{"formula": "LiNbO3", "sg": "C2/m, monoclinic", "xc": "PBEsol", "atomic volume [Å3/atom]": 11.9, "observed": "LiNbO3 (R3c): volume = 10.62 Å³/atom (293 K, diffraction)"}
{"formula": "RbLaVO4", "sg": "P4/nmm, tetragonal", "xc": "PBE+U", "atomic volume [Å3/atom]": 15.1}
{"formula": "K2NaGaAs2", "sg": "Ibam, orthorhombic", "case": "under biaxial strain of -3% in the (001) plane", "xc": "PET-OMat-S (machine-learned potential)", "atomic volume [Å3/atom]": 27.2, "observed": "unstrained K2NaGaAs2 (Ibam): volume = 27.31 Å³/atom (diffraction)"}
{"formula": "WAs", "sg": "I41md, tetragonal", "xc": "PBE", "atomic volume [Å3/atom]": 16.8}
{"formula": "BaSnTe2", "sg": "R-3m, rhombohedral", "xc": "revPBE", "atomic volume [Å3/atom]": 40.0}
{"formula": "ordered PdIn0.5Al1.5", "sg": "Fmm2, orthorhombic", "case": "under biaxial strain of +1% in the (100) plane", "xc": "MACE-MPA-0 (machine-learned potential)", "atomic volume [Å3/atom]": 17.5}
{"formula": "AuAgSb3", "sg": "C2, monoclinic", "xc": "PBEsol", "atomic volume [Å3/atom]": 24.2}
{"formula": "Ga5AlN6", "sg": "Cm, monoclinic", "case": "under biaxial strain of +1.2% in the (001) plane", "xc": "PBE", "atomic volume [Å3/atom]": 11.8}
{"formula": "ThCu2H2", "sg": "P6/mmm, hexagonal", "xc": "LDA", "atomic volume [Å3/atom]": 11.6}
{"formula": "WC-type TaAs", "case": "under biaxial strain of -3% in the (0001) plane", "xc": "optB88-vdW", "atomic volume [Å3/atom]": 17.2}
{"formula": "Cu2KSe2", "sg": "I4/mmm, tetragonal", "xc": "PET-OMat-S (machine-learned potential)", "atomic volume [Å3/atom]": 21.9, "observed": "Cu2KSe2 (Fmmm): volume = 21.91 Å³/atom (diffraction)"}
{"formula": "Al3P2As", "sg": "P3m1, trigonal", "xc": "PBEsol", "atomic volume [Å3/atom]": 21.5}
{"formula": "TiSi6C7", "sg": "R3m, rhombohedral", "xc": "GFN1-xTB (tight binding)", "atomic volume [Å3/atom]": 11.3}
{"formula": "Ca2AsVO6", "sg": "I4/m, tetragonal", "xc": "PET-OMat-S (machine-learned potential)", "atomic volume [Å3/atom]": 11.2}
{"formula": "face-centered cubic Sn", "xc": "AM05", "atomic volume [Å3/atom]": 26.4, "observed": "Sn (I41/amd): volume = 27.06 Å³/atom (298 K, diffraction)"}
{"formula": "ordered Ga0.5Al0.5P", "sg": "R3m, rhombohedral", "xc": "PBEsol", "atomic volume [Å3/atom]": 20.3}
{"formula": "ordered Nb1.5Ta1.5Al", "sg": "Pmm2, orthorhombic", "xc": "PET-MAD-S 1.6 (machine-learned potential)", "atomic volume [Å3/atom]": 17.5}
{"formula": "RbOH", "sg": "Cmcm, orthorhombic", "case": "under biaxial strain of +2% in the (001) plane", "xc": "r2SCAN", "atomic volume [Å3/atom]": 17.3}
{"formula": "CuTlAl", "sg": "Fmmm", "xc": "PBE", "atomic volume [Å3/atom]": 20.9}
{"formula": "Ag6InSi", "sg": "P4/mmm, tetragonal", "case": "under biaxial strain of +1% in the (001) plane", "xc": "PBE", "atomic volume [Å3/atom]": 18.2}
{"formula": "SeMoO6", "sg": "Cmmm", "xc": "PBE", "atomic volume [Å3/atom]": 13.6}
{"formula": "tetragonal perovskite SrTaNO2", "case": "under biaxial strain of +1.5% in the (100) plane", "xc": "PBEsol", "atomic volume [Å3/atom]": 13.1}
{"formula": "Ge5Si2C", "sg": "P3m1", "case": "-1% biaxial strain in the (0001) plane", "xc": "PET-OMat-S (machine-learned potential)", "atomic volume [Å3/atom]": 19.6}
{"formula": "InGaAl2As2Sb2", "sg": "Pm, monoclinic", "case": "under biaxial strain of +2.4% in the (001) plane", "xc": "PBE", "atomic volume [Å3/atom]": 29.4}
{"formula": "ZnSnO3", "sg": "R32, rhombohedral", "case": "under 5 GPa pressure", "xc": "PBEsol", "atomic volume [Å3/atom]": 11.1}
{"formula": "ordered WS1.5Se0.5", "sg": "Pmc21, orthorhombic", "xc": "GFN1-xTB (tight binding)", "atomic volume [Å3/atom]": 17.4}
{"formula": "ordered ZnS0.5Se0.5", "sg": "R-3m, rhombohedral", "xc": "PBEsol", "atomic volume [Å3/atom]": 17.0}
{"formula": "MgPb2S2Se", "sg": "Imm2", "case": "-3% biaxial strain in the (001) plane", "xc": "PBEsol", "atomic volume [Å3/atom]": 23.2}
{"formula": "Heusler FeCo2Ge", "sg": "Fm-3m", "case": "at 5 GPa", "xc": "CHGNet 0.3.0 (machine-learned potential)", "atomic volume [Å3/atom]": 11.5}
{"formula": "fluorite-type SiO2", "sg": "Fm-3m", "xc": "vdW-DF", "atomic volume [Å3/atom]": 8.4, "observed": "SiO2 (P3221): volume = 12.55 Å³/atom (diffraction)"}
{"formula": "Cd2HgSeTe2", "sg": "P3m1, trigonal", "case": "under biaxial strain of -0.75% in the (0001) plane", "xc": "Stillinger-Weber (force field)", "atomic volume [Å3/atom]": 31.6}
{"formula": "MgNi2O3", "sg": "P-3m1, trigonal", "xc": "WC", "atomic volume [Å3/atom]": 9.2}